DFT results

| Crystal | Symmetry | Case | Functional | Remark | Result | experiment |
|---|---|---|---|---|---|---|
| monoclinic NaSb$_2$ (sodium antimonide) | No. 12 | - | r2SCAN | - | average distance from the Na site to its 11 nearest neighbors 3.722 Å | - |
| monoclinic PbGeSiO$_6$ | No. 3 | - | optB88-vdW | - | reciprocal of the direction-averaged inverse hole effective mass 3.103 mₑ | - |
| tetragonal GaAlSb$_2$ (gallium aluminum antimonide) | No. 115 | - | PBE | without LO-TO splitting | highest phonon wavenumber at q = 0 (without LO–TO splitting) 315 cm^-1 | - |
| tetragonal Cu$_2$InGaTe$_4$ (copper indium gallium telluride) | No. 82 | - | rSCAN | doubtful: it includes the strain energy of another functional's geometry | E$_{form}$ -0.4 eV/atom | - |
| tetragonal Cr-Au compound CrAu$_4$ | No. 87 | - | PET-OMat-S (machine-learned potential) | - | V/N 17 Å³ per atom | - |
| monoclinic Sc$_3$AlIn$_2$N$_6$ (scandium aluminum indium nitride) | No. 12 | - | PBEsol | - | theoretical direct band gap 0.884 eV | - |
| rhombohedral SnGeSeTe | No. 160 | - | optB88-vdW | - | V/N 30 Å³ per atom | - |
| orthorhombic ZnCd$_2$S$_2$Se | No. 44 | ε_[010] = -3.6%, uniaxial | HSE06@PBE | - | theoretical energy band gap 2.0 eV | - |
| tetragonal ZrAlCN | No. 123 | under biaxial strain of -1.5% in the (001) plane | PBE | - | lowest zone-centre optic mode frequency (negative when imaginary) -105.0 cm^-1 | - |
| cubic MnCoS (manganese cobalt sulfide) | No. 216 | - | PBE | - | E$_{form}$ 0.0 eV/atom | - |
| rutile HfO$_2$ | No. 136 | - | PBE | without LO-TO splitting | highest phonon wavenumber at q = 0 (without LO–TO splitting) 774 cm^-1 | HfO2 (monoclinic, P21/c): highest zone-centre phonon 774 cm⁻¹ (highest Raman-active mode, Raman spectroscopy) |
| orthorhombic SiGe | No. 44 | under biaxial strain of +0.5% in the (010) plane | r2SCAN | - | theoretical direct band gap 0.618 eV | - |
| RuCo2Si6 | P-3m1 | - | PBEsol | - | E$_{form}$ -0.5 eV/atom | - |
| antifluorite SnMg$_2$ | - | - | optB88-vdW | - | lowest zone-centre optic mode frequency (negative when imaginary) 178.4 cm^-1 | - |
| tetragonal Cs$_6$CoZnCl$_{10}$ (cesium cobalt zinc chloride) | No. 121 | ε_[110] = -2.4%, uniaxial | revPBE | - | maximum local spin moment 2.432 μ_B | - |
| Ge4SSe2Te | Pm | - | rev-vdW-DF2 | - | unit-cell edge length a 4.460 Å; b lattice parameter 3.917 Å; lattice constant c 11.05 Å; mass per unit volume 5.231 g/cc; mean distance to the closest neighbouring atom 2.560 Å; β angle of the conventional unit cell 90.60 degrees | - |
| trigonal HfSSe | No. 156 | - | rev-vdW-DF2 | - | V/N 24 Å³ per atom | - |
| tetragonal SnHf$_4$GeSi$_2$O$_{16}$ | No. 115 | ε_[001] = -0.8%, uniaxial | PBEsol | - | unit-cell edge length a 6.660 Å; lattice constant c 6.190 Å; mass per unit volume 7.362 g/cc; mean distance to the closest neighbouring atom 1.794 Å; minimum first-shell distance around O 1.641 Å; distance from oxygen to the furthest atom in its first coordination sphere 2.366 Å | - |
| rhombohedral CdZnSn$_2$O$_6$ (cadmium zinc tin oxide) | No. 146 | under biaxial strain of -1.6% in the (0001) plane | PBE | - | reciprocal of the direction-averaged inverse hole effective mass 2.361 mₑ; strain energy E$_s$ 6.556 meV per atom; direction-averaged in-plane stress σ$_{ip}$ (positive for tension) -5.019 GPa | - |
| GeSe | - | sheet, +1.5% uniaxial strain along a shortest lattice vector | PBEsol | - | strain energy E$_s$ 1.068 meV per atom; uniaxial stress (tension positive) 0.598 N/m | - |
| SnGeBi$_4$Te$_8$ | - | two-dimensional structure, in-plane strain: +3.6%, biaxial | PBE | - | strain energy E$_s$ 17.52 meV per atom; average in-plane stress σ$_{2D}$ (+ tensile, − compressive) 2.970 N/m | - |
| SnBi$_2$Te$_4$ (tin bismuth telluride) | - | two-dimensional structure | LDA | - | electron affinity (EA) 4.6 eV | - |
| trigonal Ga$_8$Te$_2$Se$_5$S | No. 156 | ε_[11-20] = -1%, uniaxial | LDA | - | theoretical energy band gap 0.2 eV | - |
| B1 ZrN | - | - | RPBE | - | V/N 12 Å³ per atom | volume 11.99 Å³/atom (diffraction) |